Simulation summary

Compound  Symmetry  System  Method  Remark  Result  lab value
Au2CuSn3  #12  -  DFT-PBEsol  -  formation energy -0.17 eV/atom  -
Al4As3Sb  #160  -  DFT-PBEsol  -  lattice constant a 4.100 Å; lattice constant c 40.20 Å; density 3.868 g/cm³; mean distance to the nearest neighbour 2.481 Å; shortest distance from Sb to its first shell of neighbours 2.583 Å; longest distance from Sb to its first shell of neighbours 2.649 Å  -
alpha-cristobalite SiO2  -  -  DFT-PBEsol  doubtful: it includes the strain energy of another functional's geometry  energy relative to the C2221 structure -0.31 meV/atom  -
Cu  Fm-3m  -  DFT-PBEsol  -  density of states within about 0.2 eV of the Fermi level 0.298 states/eV per atom; mean Fermi velocity 10.93 10⁵ m/s; shear modulus (Hill average) 58.76 GPa; Young's modulus (Hill average) 157.7 GPa; elastic constant C11 205.8 GPa; elastic constant C12 145.8 GPa  shear modulus 45 GPa (fcc), Young's modulus 123 GPa (approximate), C11 170 GPa (fcc), C12 121.4 GPa (cubic, single crystal, 298 K)
Sc2GaAlO6  R3  -  DFT-PBEsol  -  hole mass (harmonic mean over directions) 1.906 m_e  -
Zn3CdSn2O8  #6  -3.6% uniaxial strain along [001], other dimensions held  DFT-PBEsol  doubtful  hole mass (harmonic mean over directions) 1.543 m_e; energy relative to the unstrained cell 8.861 meV/atom  -
Cd2AsI  #187  at 1 GPa  LAK  -  density of states within about 0.2 eV of the Fermi level 0.168 states/eV per atom; mean Fermi velocity 4.566 10⁵ m/s  -
In2Ga2Al3P7  #119  -  DFT-r2SCAN  doubtful  electron effective mass 0.35 m_e  -
Ge2Si3  #160  -1.2% biaxial strain in the (0001) plane  GFN1-xTB (tight binding)  -  volume 22.5 Å³/atom  -
TiMnO4  #65  -  DFT-PBE  without LO-TO splitting  highest zone-center phonon 766 cm-1  -
ZrSi5N8  #82  -  DFT-PBE  -  lattice constant a 6.715 Å; lattice constant c 6.657 Å; density 3.802 g/cm³; mean distance to the nearest neighbour 1.768 Å; shortest distance from N to its first shell of neighbours 1.715 Å; longest distance from N to its first shell of neighbours 1.826 Å  -
SrPbF4  P4/nmm  -  r²SCAN+D3(BJ)  -  theoretical band gap 4.66 eV  -
GaAlP2  P3m1  -3% uniaxial strain along [11-20]  DFT-PBEsol  -  volume 20.0 Å³/atom  -
NaCl-type HoBi  -  -  DFT-PBEsol  doubtful  density of states within about 0.2 eV of the Fermi level 2.719 states/eV per atom; mean Fermi velocity 1.168 10⁵ m/s  -
CuIn  #166  -  DFT (LDA)  doubtful  mean Fermi velocity 11.21 10⁵ m/s  -
Al3As2Sb  #119  +1% biaxial strain in the (001) plane  DFT-PBE  -  lattice constant a 4.214 Å; lattice constant c 17.48 Å; density 3.773 g/cm³; mean distance to the nearest neighbour 2.540 Å; shortest distance from Sb to its first shell of neighbours 2.652 Å; longest distance from Sb to its first shell of neighbours 2.652 Å  -
CdZn3SSe3  #160  +1% uniaxial strain along [1-100]  Stillinger-Weber (force field)  -  volume 23.3 Å³/atom  -
CoWP  Pnma  -  DFT (LDA)  -  density of states within about 0.4 eV of the Fermi level 0.608 states/eV per atom  -
Pt7Si4  #44  -  MACE-MPA-0 (machine-learned potential)  -  volume 15.0 Å³/atom  -
NaLiTaNbO6  R3  -  DFT-PBE  -  theoretical band gap 3.24 eV  -
Mo3Fe3Sn2  #38  -  DFT-PBE  -  magnetic moment 0.90 μB/atom  -
Sn3SiGe4  #146  -1% biaxial strain in the (0001) plane  GFN1-xTB (tight binding)  -  volume 23.5 Å³/atom  -
RbNaH2O2  #6  -  DFT-r2SCAN  -  electron effective mass 0.53 m_e  -
demicheleite-(I) (BiSI)  -  -  PBEsol+D3  -  theoretical smallest direct gap 1.572 eV  smallest direct gap 1.63 eV (room-temperature photoluminescence peak)
YAlO3  R32  at 4 GPa  DFT-PBEsol  -  volume 11.1 Å³/atom  YAlO3 (P63/mmc) at ambient pressure: volume 12.34 Å³/atom (diffraction)
InWAs3  #167  on the lattice of LaWAs3  DFT-PBE  -  density of states within about 0.2 eV of the Fermi level 0.627 states/eV per atom  -
VCoSi  F-43m  -  DFT-r2SCAN  -  theoretical smallest direct gap 1.362 eV  -
PbCaRu2O6  #121  -  DFT-PBE  doubtful: it includes the strain energy of another functional's geometry  formation energy -1.31 eV/atom  -
LaBiAl2O6  #125  -  DFT-PBE  -  volume 11.1 Å³/atom  -
MoSTe  #160  at 2 GPa  PBE+D3(BJ)  -  volume 19.5 Å³/atom  -
La2Se2HI  #25  -  DFT-PBEsol  -  lattice constant a 4.005 Å; lattice constant b 4.097 Å; lattice constant c 9.655 Å; density 5.908 g/cm³; mean distance to the nearest neighbour 2.684 Å; shortest distance from La to its first shell of neighbours 2.255 Å  -
HgS  P63mc  -  optB86b-vdW  -  theoretical band gap 0.00 eV  HgS (cinnabar (alpha), P3121): band gap 2.1 eV (direct)